Computed values

crystal, symmetry, case, functional, remark, VBM depth below vacuum [eV], experiment
gallium(II) selenide, -, nanosheet, PBE+D3(BJ), -, 5.89, -
MoSeTe, R3m, "nanosheet, N = 3 layers", HSE06@PBE, doubtful, 5.46, -
GaK₃P₂, C2/c, "(110) surface, 7.3-Å-thick slab", DFT-PBE, -, 3.50, -
tellurium-I, -, "(0001) surface, 6.0-Å-thick slab", DFT-HSE06, -, 5.61, Te (P3121): ionisation energy = 4.9 eV (photoemission threshold)
monoclinic zirconium dioxide, -, "(001) surface, 5.2-Å-thick slab", DFT-PBEsol, -, 7.13, -
GaAl2SbAs2, P3m1, "(11-20) surface, 8.4 Å film", rev-vdW-DF2, -, 5.16, -
Pb₂P₂S₇, C2, "(001) surface, 21.8-Å-thick slab", HSE06@PBE, -, 6.30, -
orthorhombic strontium stannate, Pnma, "(100) surface, 8.7-Å-thick slab", DFT-PBEsol, -, 5.83, "SrSnO3 (Pnma): ionisation energy = 8.024 eV (film, 11 nm, in situ UPS)"
Mo₂Ta₂O₁₁, R3̄m, "nanosheet, N = 2 layers", DFT-PBE, -, 8.75, -
GeSi₂N₄, P2₁/m, "(010) surface, 4.5-Å-thick slab", HSE06@PBE, -, 6.78, -
antimony(III) telluride, R3̄m, "nanosheet, N = 3 layers", PBE+D3(BJ), -, 4.56, -
In2SeS, P3m1, "sheet, 3 layers", HSE06@PBE, doubtful, 6.16, -
PbZn₃Si₂Cl₁₈, -, nanosheet, DFT-r2SCAN, -, 7.96, -
Bi₂Sb₂Se₃Te₃, -, "neutral Te antisite on the Se site (TeSe) (next to 3 Bi and 3 Sb) in a sheet, 20 atoms per supercell", DFT-PBE, doubtful, 5.67, -
chromium silicon telluride, R3̄, "nanosheet, N = 2 layers", DFT-HSE06, -, 5.35, -
Si₂CGe, Pmn2₁, "(100) surface, 9.7-Å-thick slab", DFT-PBE, -, 4.98, -
ordered Mg₀.₅Zn₀.₅Cl₂, -, nanosheet, PBEsol+D3(BJ), -, 7.98, -
NaLaTe2, R-3m, "(10-10) surface, 6.6 Å film", DFT-PBEsol, -, 4.33, -
Ge₂Si, I4̄m2, "(100) surface, 8.0 Å film with H-terminated surfaces", revPBE, -, 4.51, -
3R-molybdenum disulphide, R3m, "nanosheet, N = 4 layers", rVV10, doubtful, 5.34, "MoS2 (2H monolayer, P63/mmc): ionisation energy = 6.02 eV (monolayer, UPS)"
In2AlPAs2, Imm2, "(010) surface, 18.7 Å film", DFT-PBEsol, -, 4.99, -
GaAlIn₃N₂Sb₃, Cm, "(010) surface, 8.0-Å-thick slab", DFT-r2SCAN, -, 4.81, -
ordered In₀.₇₅Ga₀.₂₅Se, Pm, "nanosheet, N = 2 layers", DFT (LDA), doubtful, 5.92, -
bismuth antimonide, R3m, "(112̄0) surface, 11.1-Å-thick slab", DFT-PBE, -, 4.35, -
ferroelectric LN, -, "(112̄0) surface, 7.7-Å-thick slab", DFT-PBE, -, 6.99, -
SnO2, P42/nmc, "(100) surface, 7.2 Å film", DFT-HSE06, -, 7.73, SnO2 (P42/mnm): ionisation energy = 8.6 eV
BaH2, Pnma, "(001) surface, 7.8 Å film", HSEsol, -, 4.35, -
RuOsAs₄, P2/m, "(110) surface, 5.3-Å-thick slab", DFT-PBEsol, -, 4.56, -
ordered Mg₀.₅Zn₀.₅O, R3̄m, "(101̄0) surface, 4.4-Å-thick slab", DFT-PBE, -, 4.16, -
Sn5S3Se7, Cm, "sheet, 2 layers", PBE+D3(BJ), doubtful, 6.04, -
PbSnSSe, R3m, "(11-20) surface, 8.4 Å film", DFT-PBEsol, -, 4.49, -
4H-tin(IV) sulfide, P6₃mc, "nanosheet, N = 5 layers", PBE+D3(BJ), doubtful, 6.57, SnS2 (P-3m1): ionisation energy = 6.54 eV